In experiments on MoCoB (Pnma), the volume is 10.39 Å³/atom (diffraction). When orthorhombic MoCoB (space group Pnma) is calculated with DFT-r2SCAN, the volume is 10 Å³/atom.
When hexagonal InNbS₂ (space group P6̄m2) is calculated with DFT-r2SCAN, the volume is 21 Å³/atom.
We ran DFT-r2SCAN on rhombohedral Sr₂LaRuO₆ (space group R3̄) and found that its volume is 15 Å³/atom.
When Ca5Ni3 (space group C2/m) is calculated with DFT-r2SCAN, the volume is 27 Å³/atom.
We ran DFT-r2SCAN on tetragonal Rh₂ZrGa (space group I4/mmm) and found that its volume is 16 Å³/atom.
We ran DFT-r2SCAN on tetragonal holmium oxytelluride (space group I4/mmm) and found that its volume is 19 Å³/atom.
When orthorhombic CaVO₃ (space group Pnma) is calculated with DFT-r2SCAN, the volume is 11 Å³/atom.
Experimentally, LaFeO3 (Pnma) has a volume of 12.14 Å³/atom (275 K, diffraction). When orthorhombic LaFeO3 (space group Pnma) is calculated with r²SCAN+U, the volume is 12 Å³/atom.
When hexagonal Ti₃Si (space group P6₃/mmc) is calculated with DFT-r2SCAN, the volume is 15 Å³/atom.
When rhombohedral CdAl₄As₄S (space group R3m) is calculated with r²SCAN+rVV10, the volume is 23 Å³/atom.
When monoclinic Sb₂OSe₂ (space group C2/m) is calculated with vdW-DF3-opt2, the volume is 24 Å³/atom.
When hexagonal LaNiCd (space group P6̄2m) is calculated with DFT-r2SCAN, the volume is 22 Å³/atom.
In experiments on Zr5Te4 (I4/m), the volume is 24.74 Å³/atom (293 K, diffraction). When Zr5Te4 (space group I4/m) is calculated with DFT-r2SCAN, the volume is 25 Å³/atom.
We ran DFT-r2SCAN on monoclinic Ba₂AgAu₂ (space group C2/m) and found that its volume is 31 Å³/atom.
When rhombohedral magnesium hafnate (space group R3c) is calculated with r²SCAN0, the volume is 11 Å³/atom.
When spinel tin(IV) nitride is calculated with DFT-HSE06, the volume is 13 Å³/atom.
When tetragonal Sr₃In₂O₅F₂ (space group I4/mmm) is calculated with DFT-r2SCAN, the volume is 15 Å³/atom.
We ran DFT-r2SCAN on orthorhombic Ti₃Se (space group Cmcm) and found that its volume is 16 Å³/atom.
When monoclinic Ni₅O₆ (space group C2/m) is calculated with DFT-HSE06, the volume is 10 Å³/atom.
When zircon-type scandium arsenate is calculated with DFT-r2SCAN, the volume is 12 Å³/atom.
When tetragonal Ni₆SnTe₂ (space group I4mm) is calculated with DFT-r2SCAN, the volume is 15 Å³/atom.
We ran r²SCAN+rVV10 on tetragonal ordered Mg₀.₅Zn₀.₅Se (space group P4̄m2) and found that its volume is 24 Å³/atom.
When tetragonal Rh₂FeGe (space group I4/mmm) is calculated with DFT-r2SCAN, the volume is 13 Å³/atom.
We ran DFT-PBEsol on orthorhombic Sm₂FeGe₄ (space group Amm2) and found that its volume is 19 Å³/atom.
In the lab, Ca5Si2N6 (C2/m) shows a volume of 14.34 Å³/atom (293 K, diffraction). We ran DFT-r2SCAN on monoclinic Ca₅Si₂N₆ (space group C2/c) and found that its volume is 14 Å³/atom.
In the lab, Cu2ZrIn (Fm-3m) shows a volume of 16.15 Å³/atom (diffraction). We ran DFT-r2SCAN on cubic Cu₂ZrIn (space group Fm3̄m) and found that its volume is 16 Å³/atom.
We ran DFT-r2SCAN on trigonal SrCa₂Sb₂ (space group P3̄m1) and found that its volume is 36 Å³/atom.
We ran DFT-r2SCAN on monoclinic Ca₂PF (space group P2/m) and found that its volume is 25 Å³/atom.
When Y2(SeO3)2(SeO4) (space group C2/c) is calculated with DFT-HSE06, the volume is 14 Å³/atom.
When orthorhombic NbVP (space group Pnma) is calculated with DFT-r2SCAN, the volume is 14 Å³/atom.
When La4Mo2O11 (space group P42/n) is calculated with r²SCAN+U, the volume is 14 Å³/atom.
We ran r²SCAN+rVV10 on orthorhombic Mg₂HgTe₂Se (space group Cmc2₁) and found that its volume is 31 Å³/atom.